First-principles data

Calculations on MgAl₂ZrO₆ [P4/mmm, No. 123] with PBEsol yield a formation energy from the elements of -2.80 eV per atom.
Calculations on Li₁₂TeMoN₈ [P4̄m2, No. 115] with PET-OMat-S (machine-learned potential) yield a formation energy from the elements of -0.60 eV per atom.
With LDA, we obtain for 24R-carborundum a formation energy from the elements of -0.28 eV per atom. Experimentally, SiC (3C, F-43m) has a formation enthalpy of -66.9 kJ/mol (300 K).
With PET-OMat-S (machine-learned potential), we obtain for InTlAlAs₃ [Cm, No. 8] a formation energy from the elements of -0.19 eV per atom.
With LDA, we obtain for WMoS₄ [P6̄m2, No. 187] a formation energy from the elements of -1.23 eV per atom.
With PBEsol, we obtain for AgCoO₄ [Amm2, No. 38] a formation energy from the elements of -0.14 eV per atom.
With PBEsol, we obtain for Pb2AlSbO6 [P4/mmm] a formation energy from the elements of -1.68 eV per atom.
With PBE+U, we obtain for AgGaVO4 [Imma] a formation energy from the elements of -1.82 eV per atom.
With MACE-MPA-0 (machine-learned potential), we obtain for Co₃Au₃Al₂ [Fmmm, No. 69] a formation energy from the elements of -0.09 eV per atom.
Calculations on PbGe₂Se₃ [Immm, No. 71] with MACE-MPA-0 (machine-learned potential) yield a formation energy from the elements of -0.30 eV per atom.
Calculations on YSc2In2N5 [Amm2] with LDA (remark: doubtful: it includes the strain energy of another functional's geometry) yield a formation energy from the elements of -1.26 eV per atom.
Calculations on VSO₃F [P2₁/c, No. 14] with PBE+U yield a formation energy from the elements of -2.22 eV per atom.
Calculations on In₄C₂Ge [R3m, No. 160] with r2SCAN+rVV10 (remark: doubtful: it includes the strain energy of another functional's geometry) yield a formation energy from the elements of 0.76 eV per atom.
With PBE, we obtain for LaPO4 [Cmcm] (remark: doubtful: it includes the strain energy of another functional's geometry) a formation energy from the elements of -2.55 eV per atom. In the lab, LaPO4 (P21/c) shows a formation enthalpy of -1994 kJ/mol, or -3.445 eV/atom (powder, 298 K, oxide melt solution calorimetry).
Calculations on In3Au2CuSn6 [P-3m1] with PBE yield a formation energy from the elements of -0.04 eV per atom.
With optB88-vdW, we obtain for Mo3WS8 [Imm2] (remark: doubtful: it includes the strain energy of another functional's geometry) a formation energy from the elements of -1.03 eV per atom.
With LDA, we obtain for VNbCSi [R3m] (remark: doubtful: it includes the strain energy of another functional's geometry) a formation energy from the elements of -0.45 eV per atom.
With PBE, we obtain for Sc₂YAlO₆ [Cm, No. 8] (remark: doubtful: it includes the strain energy of another functional's geometry) a formation energy from the elements of -3.34 eV per atom.
Calculations on NbRu [Cmmm, No. 65] with r2SCAN yield a formation energy from the elements of -0.10 eV per atom.
Calculations on lanthanum monotelluride (LaTe) [P6₃mc, No. 186] with PET-MAD-S 1.6 (machine-learned potential) yield a formation energy from the elements of -1.26 eV per atom. Measurements on LaTe (Fm-3m) find a formation enthalpy of -279.2 kJ/mol, or -1.447 eV/atom (298 K, Knudsen effusion mass spectrometry).
Calculations on Co₃Zn₆Al₄ [P6₃/mmc, No. 194] with PBE yield a formation energy from the elements of -0.20 eV per atom.
Calculations on SrPbSn2O6 [P4/mmm] with TPSS (remark: doubtful: it includes the strain energy of another functional's geometry) yield a formation energy from the elements of -1.91 eV per atom.
Calculations on LuScAl₂O₆ [P4/mmm, No. 123] with MACE-MPA-0 (machine-learned potential) yield a formation energy from the elements of -3.16 eV per atom.
Calculations on ZnCdCuO3 [P4mm] with rev-vdW-DF2 yield a formation energy from the elements of -0.80 eV per atom.
Calculations on NiFe [R3̄m, No. 166] with PBEsol yield a formation energy from the elements of 0.01 eV per atom.
With PBE, we obtain for LiPO₂ [P4mm, No. 99] (remark: doubtful: it includes the strain energy of another functional's geometry) a formation energy from the elements of -1.30 eV per atom.
With r2SCAN, we obtain for wurtzite lithium fluoride a formation energy from the elements of -3.19 eV per atom. In the lab, LiF (Fm-3m) shows a formation enthalpy of -147.45 kcal/mol (single crystal, 298.15 K).
Calculations on Au₄Ag₅Sn₃ [P3m1, No. 156] with PBEsol yield a formation energy from the elements of -0.07 eV per atom.
Calculations on LiAgCl₂ [R3̄m, No. 166] with PBE+D3(BJ) (remark: doubtful: it includes the strain energy of another functional's geometry) yield a formation energy from the elements of -1.21 eV per atom.
With r2SCAN, we obtain for CdCoSe2 [R3m] (remark: doubtful: it includes the strain energy of another functional's geometry) a formation energy from the elements of -0.40 eV per atom.
With PBEsol, we obtain for RuCoSi₄ [R3̄m, No. 166] a formation energy from the elements of -0.45 eV per atom.
With WC, we obtain for LaCu₂Ge₂ [I4/mmm, No. 139] a formation energy from the elements of -0.60 eV per atom.